First-principles data

At the r2SCAN+D4 level, PCl5 (R3m) shows a volume of 29 Å³/atom.
At the r²SCAN level, Cu4Ni3O7 (P1) shows a volume of 10 Å³/atom.
At the GGA-PBE level, Li3Mg3GaGe2 (No. 189) shows a volume of 18 Å³/atom.
At the r2SCAN+rVV10 level, MgCdS2 (Pmc21) shows a volume of 24 Å³/atom.
At the r²SCAN level, Pm2Bi4O9 (No. 12) shows a volume of 15 Å³/atom.
According to r²SCAN, LuZrNi2Sn2 (No. 160) has a volume of 20 Å³/atom.
According to rev-vdW-DF2, CsTaCl6 (No. 216) has a volume of 33 Å³/atom.
At the r2SCAN+U level, Na3LaMn3O3(AsO4)3 (No. 176) shows a volume of 13 Å³/atom. As measured, it has a volume of 13.03 Å³/atom (293 K, diffraction).